Ag2InGaSe4 (I-42m) was studied in HSE06, where its theoretical electronic band gap equals 0.81 eV. When AgGa0.5In0.5Se2 (alloy, I-42d) is measured, the band gap is 1.4 eV (optical transmission edge).